How well do first-principles methods describe Na3TaF8 (C2/c)?

Volume: calculated: r²SCAN 12.08 Å³/atom; GGA-PBEsol 12.35 Å³/atom; DFT-LDA 11.52 Å³/atom; PET-OMat-S+D3(BJ) (machine-learned potential) 12.48 Å³/atom | lab: 12.28 Å³/atom (153 K, diffraction); 12.42 Å³/atom (diffraction)